Simulation summary

compound & space group & case & theory & remark & result & experiment \\
\hline
Hf$_{4}$Ru$_{3}$Zn & P4/mmm, No. 123 & under 8 GPa & PBEsol & - & average DOS within approximately ±0.2 eV of the Fermi level 0.263 states/eV per atom & - \\
Ba$_{2}$O$_{5}$Sc$_{2}$ & P4/mmm, No. 123 & - & MACE-MPA-0 (machine-learned potential) & - & mean atomic volume 16.2 Å³/atom & - \\
Rb4Al5In & Imm2 & +2% biaxial strain in the (001) plane & r2SCAN & - & distance from In to its farthest first-shell neighbor 2.906 angstrom; out-of-plane strain ε$_{⊥}$ for the (001) orientation -0.336 % & - \\
cyclohexasulfur (S) & - & under 1.5 GPa & r2SCAN+D3(BJ) & - & mean atomic volume 21.2 Å³/atom & S (R-3) at ambient pressure: volume 23.56 Å³/atom (183 K, diffraction) \\
CGeSi$_{4}$Sn$_{2}$ & Pm, No. 6 & under 4.5 GPa & PBEsol & - & mean atomic volume 19.7 Å³/atom & - \\
SeSnTe & P3m1, No. 156 & - & r2SCAN+D3(BJ) & - & mean atomic volume 29.1 Å³/atom & - \\
CS$_{2}$ & P4$_{2}$/mnm, No. 136 & ε$_{biax}$ = +1.5% in the (001) plane & LDA & without LO-TO splitting & highest phonon wavenumber at q = 0 (without LO–TO splitting) 1533 cm⁻¹ & unstrained CS2 (Cmce): highest zone-centre phonon 1530 cm⁻¹ (ATR infrared) \\
Co$_{2}$Ge$_{2}$Np & I4/mmm, No. 139 & - & PBEsol+SOC & - & net spin moment 0.71 μB/atom & - \\
Cd$_{2}$Sn$_{2}$Sr & P2$_{1}$/m, No. 11 & - & PET-OMat-S (machine-learned potential) & - & lowest optical phonon frequency at Γ (imaginary shown as negative) 21.80 cm⁻¹ & - \\
Ge$_{2}$N$_{2}$O & Cmc2$_{1}$, No. 36 & applied [100]–[010] shear of +2.25% & r2SCAN & - & conduction-band effective mass 0.32 m_e & - \\
O$_{3}$SnSr & P6$_{3}$mc, No. 186 & under 15 GPa & r2SCAN+rVV10+SOC & - & mean atomic volume 13.1 Å³/atom & O3SnSr (Pnma) at ambient pressure: volume 13.13 Å³/atom (diffraction) \\
CoGaO$_{6}$Sr & P-31c, No. 163 & - & PET-OMat-S (machine-learned potential) & - & VRH shear modulus G 29.84 GPa; E$_{VRH}$ 80.17 GPa; highest zone-center phonon frequency of the computed cell 561.5 cm⁻¹; energy relative to the ordered P312 structure -0.729 meV/atom; Poisson's ratio (Voigt–Reuss–Hill average) 0.343; polycrystalline longitudinal sound velocity 5.378 km s⁻¹ & - \\